First-principles data

Mg₈S₆SeTe (space group Cm, no. 8)
functional: SevenNet-l3i5+D3(BJ) (machine-learned potential)
Debye temperature from elastic constants: 290.6 K

ordered Sn₀.₅Ge₀.₂₅Si₀.₂₅ (space group C2/m, no. 12)
functional: PET-OMAD-S (machine-learned potential)
remark: without LO-TO splitting
top zone-centre optical mode: 382 1/cm

Na₂S, thin film exposing the (111) face, about 11 Å thick
functional: DFT-PBEsol
lattice constant a: 4.609 Å
average nearest-neighbour interatomic distance: 2.802 Å
thickness excluding van der Waals radii: 9.219 Å

YMnSi (space group P4/nmm), (100) surface, 9.7 Å film
functional: PET-OMat-S (machine-learned potential)
surface energy σ: 1.50 J m⁻²

ordered InSb₀.₇₅As₀.₂₅ (space group P4̄3m, no. 215)
functional: DFT-PBE
bulk elastic modulus: 39 GPa

Cd2HgTe3 (space group I-4m2), (100) surface, 7.1 Å film
functional: DFT (LDA)
E_vac − E_CBM: 4.27 eV

cotunnite-type CaH₂ (space group Pnma, no. 62)
functional: PET-OMat-S+D3(BJ) (machine-learned potential)
volume per atom: 11.3 Å^3/atom
measured: volume = 12.25 Å³/atom (150 K, diffraction)

MgZnF4 (space group P-421m), (100) surface, 9.5 Å film
functional: DFT (LDA)
remark: doubtful: it includes the strain energy of another functional's geometry
surface energy σ: 0.86 J m⁻²